{"formula": "NaMnF4", "sg": "P21/c, no. 14", "observed": "ordered moment 3.52 μB (for Mn, neutron diffraction)", "xc": "r²SCAN+U+rVV10", "remark": "the magnetic order is undecided", "largest atomic magnetic moment [μ_B]": 3.27, "Js [T]": 0.62, "min(E_non-FM) − EFM [meV per magnetic atom]": 0.0}
{"formula": "KNiO2", "sg": "C2/m, no. 12", "xc": "r²SCAN+U", "remark": "the magnetic order is undecided", "largest atomic magnetic moment [μ_B]": 0.83, "Js [T]": 0.17, "min(E_non-FM) − EFM [meV per magnetic atom]": 0.0}
{"formula": "CrMoO3", "sg": "R3c, no. 161", "xc": "r²SCAN+U", "largest atomic magnetic moment [μ_B]": 2.36, "Js [T]": 0.00, "min(E_non-FM) − EFM [meV per magnetic atom]": -87}
{"formula": "Sr2TiMoO6", "sg": "Fm-3m, no. 225", "xc": "HSE06", "largest atomic magnetic moment [μ_B]": 0.94, "Js [T]": 0.00, "min(E_non-FM) − EFM [meV per magnetic atom]": -111}
{"formula": "NiVO3", "sg": "C2/m", "xc": "r²SCAN", "largest atomic magnetic moment [μ_B]": 1.60, "Js [T]": 0.00, "min(E_non-FM) − EFM [meV per magnetic atom]": -17}
{"formula": "CsFeSnSe3", "sg": "Fmmm", "xc": "r²SCAN+rVV10", "largest atomic magnetic moment [μ_B]": 3.33, "Js [T]": 0.00, "min(E_non-FM) − EFM [meV per magnetic atom]": -326}
{"formula": "EuHfO3", "sg": "Imma, no. 74", "xc": "r²SCAN+rVV10", "remark": "the magnetic order is undecided", "largest atomic magnetic moment [μ_B]": 6.71, "Js [T]": 1.22, "min(E_non-FM) − EFM [meV per magnetic atom]": 1}
{"formula": "MgFeO2", "sg": "C2/m", "xc": "r²SCAN+U", "largest atomic magnetic moment [μ_B]": 3.40, "Js [T]": 0.00, "min(E_non-FM) − EFM [meV per magnetic atom]": -12}
{"formula": "Mn2TeI2", "sg": "Cc, no. 9", "xc": "r²SCAN", "largest atomic magnetic moment [μ_B]": 4.47, "Js [T]": 0.00, "min(E_non-FM) − EFM [meV per magnetic atom]": -63}
{"formula": "Gd2AlGe2", "sg": "P4/mbm", "xc": "r²SCAN", "largest atomic magnetic moment [μ_B]": 7.13, "Js [T]": 0.00, "magnitude of the spin polarization at the Fermi level [%]": 0.0, "min(E_non-FM) − EFM [meV per magnetic atom]": -36}
{"formula": "HeCoF3", "sg": "I4/mcm, no. 140", "xc": "HSE06", "largest atomic magnetic moment [μ_B]": 3.17, "Js [T]": 0.00, "min(E_non-FM) − EFM [meV per magnetic atom]": -175}
{"formula": "Mn2FeF6", "sg": "C2/m, no. 12", "xc": "r²SCAN+U", "remark": "the magnetic order is undecided", "largest atomic magnetic moment [μ_B]": 4.24, "Js [T]": 0.00, "min(E_non-FM) − EFM [meV per magnetic atom]": -14}
{"formula": "Nb2F9", "sg": "P1, no. 1", "xc": "r²SCAN", "remark": "the magnetic order is undecided", "largest atomic magnetic moment [μ_B]": 0.41, "Js [T]": 0.07, "min(E_non-FM) − EFM [meV per magnetic atom]": 0.0}
{"formula": "CrMnGaC", "sg": "P63mc", "xc": "PBE", "largest atomic magnetic moment [μ_B]": 1.77, "Js [T]": 0.52, "magnitude of the spin polarization at the Fermi level [%]": 91, "min(E_non-FM) − EFM [meV per magnetic atom]": 8}
{"formula": "iron(II) fluoride (FeF2)", "sg": "Imma, no. 74", "observed": "FeF2 (amorphous): saturation moment per atom 1.3 μB (film, approximate; saturated at high field, below 21 K, magnetization); FeF2 (rutile, P42/mnm): ordered moment 3.93 μB (single crystal, for Fe, high-energy nonresonant magnetic x-ray diffraction)", "xc": "r²SCAN+U", "largest atomic magnetic moment [μ_B]": 3.36, "Js [T]": 0.00, "min(E_non-FM) − EFM [meV per magnetic atom]": -24}
{"formula": "KU2Se6", "sg": "Immm", "xc": "r²SCAN+rVV10", "remark": "the magnetic order is undecided", "largest atomic magnetic moment [μ_B]": 2.01, "Js [T]": 0.20, "magnitude of the spin polarization at the Fermi level [%]": 29, "min(E_non-FM) − EFM [meV per magnetic atom]": 0.0}
{"formula": "Cs2NaMn3F12", "sg": "C2/m, no. 12", "xc": "PBE", "largest atomic magnetic moment [μ_B]": 3.14, "Js [T]": 0.43, "min(E_non-FM) − EFM [meV per magnetic atom]": 5}
{"formula": "TaMnSi", "sg": "P-62m, no. 189", "xc": "PBE", "largest atomic magnetic moment [μ_B]": 1.54, "Js [T]": 0.08, "magnitude of the spin polarization at the Fermi level [%]": 23, "min(E_non-FM) − EFM [meV per magnetic atom]": -54}
{"formula": "Cs2AgMoCl6", "sg": "Fm-3m, no. 225", "xc": "r²SCAN", "largest atomic magnetic moment [μ_B]": 2.08, "Js [T]": 0.00, "min(E_non-FM) − EFM [meV per magnetic atom]": -3}
{"formula": "Y2CuO4", "sg": "I4/mmm, no. 139", "xc": "r²SCAN", "largest atomic magnetic moment [μ_B]": 0.48, "Js [T]": 0.00, "min(E_non-FM) − EFM [meV per magnetic atom]": -48}
{"formula": "TlFe(SeO4)2", "sg": "P-3, no. 147", "xc": "r²SCAN", "largest atomic magnetic moment [μ_B]": 3.96, "Js [T]": 0.00, "min(E_non-FM) − EFM [meV per magnetic atom]": -3}
{"formula": "PbFe2O4", "sg": "R-3", "xc": "r²SCAN+U", "largest atomic magnetic moment [μ_B]": 3.60, "Js [T]": 0.00, "min(E_non-FM) − EFM [meV per magnetic atom]": -316}
{"formula": "Mn5RhIr2", "sg": "Cmmm, no. 65", "xc": "r²SCAN", "largest atomic magnetic moment [μ_B]": 3.71, "Js [T]": 0.45, "magnitude of the spin polarization at the Fermi level [%]": 2, "min(E_non-FM) − EFM [meV per magnetic atom]": -200}
{"formula": "Y2CuCoO6", "sg": "R-3", "xc": "r²SCAN+rVV10", "largest atomic magnetic moment [μ_B]": 0.88, "Js [T]": 0.22, "min(E_non-FM) − EFM [meV per magnetic atom]": 36}